## Li2Ti in P63/mmc
PBE results
spin polarisation near the Fermi level: 17.07 %

## fcc gold
PBE results
lattice constant a: 4.157 Å
density: 18.21 g/cm³
mean distance to the nearest neighbour: 2.939 Å
measured: a = 4.078 Å (fcc, 298 K), density = 19.3 g/cm³ (pure)

## Sn2ScKO6 in Amm2
PW91 results
hole mass (harmonic mean over directions): 1.592 m_e

## CuNiCo2 in P-6m2
r2SCAN results
calculated band gap: 0.00 eV

## caesium silver bismuth chloride double perovskite in Fm-3m
SevenNet-0 (machine-learned potential) results
volume: 32.9 Å³/atom
measured: volume = 31.43 Å³/atom (293 K, diffraction)

## ordered In0.5Ga0.5As in P3m1, -0.8% biaxial strain parallel to (0001)
r2SCAN+SOC results
remark: doubtful: the gap is so narrow that the bands may be crossed or inverted
calculated smallest direct gap: 0.088 eV
measured: unstrained In0.5Ga0.5As (alloy, F-43m): band gap = 0.81 eV

## GeVCSn in R3m
rev-vdW-DF2 results
lattice constant a: 3.142 Å
lattice constant c: 25.13 Å
density: 5.897 g/cm³
mean distance to the nearest neighbour: 2.190 Å
shortest distance from Sn to its first shell of neighbours: 2.367 Å
longest distance from Sn to its first shell of neighbours: 2.367 Å

## Co2Ru in P-3m1, with the lattice vectors of RuIr2
AM05 results
net magnetic moment: 1.29 μB/atom

## ScInAlN3 in P3m1
LDA results
mean electron effective mass: 0.52 m_e

## NiIr4Si10 in I4/m
rSCAN results
density of states within about 0.4 eV of the Fermi level: 0.278 states/eV per atom

## ordered TiPtGe0.5Si0.5 in R3m
PW91 results
hole mass (harmonic mean over directions): 0.710 m_e

## CdCaF4 in R-3m, +1.5% biaxial strain parallel to (10-10)
LDA results
calculated band gap: 3.86 eV

## copper monochloride (CuCl) in Fm-3m
PET-MAD-S 1.6 (machine-learned potential) results
volume: 16.3 Å³/atom
measured: CuCl (P63mc): volume = 21.25 Å³/atom (diffraction)

## ReSSe, sheet
r2SCAN results
remark: doubtful: the run may have ended in a false, metastable or unconverged electronic or spin state
work function: 4.23 eV

## Sn2Se3Te, sheet, on the lattice of W2Se3Te
PBEsol results
density of states within about 0.2 eV of the Fermi level: 0.384 states/eV per atom

## cadmium diiodide (CdI2) in P42/nmc, with the lattice vectors of HgI2
rVV10 results
mean electron effective mass: 0.21 m_e

## Fe2ZnHgSb4 in P-3m1
MACE-MPA-0 (machine-learned potential) results
formation energy: 0.08 eV/atom

## LaCsS2 in R-3m, +1% biaxial strain parallel to (0001)
PBEsol results
remark: without LO-TO splitting
highest zone-center phonon frequency: 234 cm-1

## AlNb in P4/mmm
PBE results
density of states within about 0.2 eV of the Fermi level: 0.501 states/eV per atom
mean Fermi velocity: 5.056 10⁵ m/s

## ScTaO4 in Cmc21
SevenNet-0 (machine-learned potential) results
remark: without LO-TO splitting
highest zone-center phonon frequency: 925 cm-1

## AlSc5N6 in P31m
PBE results
formation energy: -1.70 eV/atom

## Fe3Co2Ni7 in P-4m2
r2SCAN results
net magnetic moment: 1.42 μB/atom

## NaCl-type zinc monosulfide
PBEsol results
formation energy: -0.54 eV/atom
measured: ZnS (phase not stated): formation enthalpy = -205.6 kJ/mol (298 K)

## beta-CdAu, +0.8% biaxial strain parallel to (001)
revPBE results
volume: 19.9 Å³/atom
measured: unstrained CdAu (Pm-3m): volume = 18.30 Å³/atom (diffraction)

## Nb5N6 in P63/mcm, -1.5% biaxial strain parallel to (11-20)
PET-OMat-S (machine-learned potential) results
volume: 11.2 Å³/atom
measured: unstrained Nb5N6 (P63/mcm): volume = 11.02 Å³/atom (diffraction)

## rock-salt HfN in Fm-3m, -3% uniaxial strain along [001], other dimensions held
RPBE results
remark: without LO-TO splitting
highest zone-center phonon frequency: 548 cm-1

## Zr3Hf4C3N4 in I4mm, uniaxially strained by -1% along [100]
PBE results
lattice constant c: 32.36 Å
density: 10.49 g/cm³
mean distance to the nearest neighbour: 2.287 Å
shortest distance from C to its first shell of neighbours: 2.266 Å
longest distance from C to its first shell of neighbours: 2.324 Å
mean transverse strain: 0.226 %

## CuYAs2 in P4/nmm
SevenNet-0 (machine-learned potential) results
formation energy: -0.83 eV/atom

## LiZrNbAg in Pmm2, -1% biaxial strain in the (100) plane
PBE results
longest distance from Li to its first shell of neighbours: 3.214 Å
strain normal to the (100) plane: 0.653 %

## In2Al3P2As3 in Cm, +2.4% uniaxial strain along [001]
PBE results
volume: 24.9 Å³/atom

## BaAlBO3F2 in P-62c
SevenNet-0 (machine-learned potential) results
volume: 12.7 Å³/atom
measured: BaAlBO3F2 (P63/m): volume = 12.12 Å³/atom (diffraction)

## InTaB4 in Pmmm
PBEsol results
volume: 10.1 Å³/atom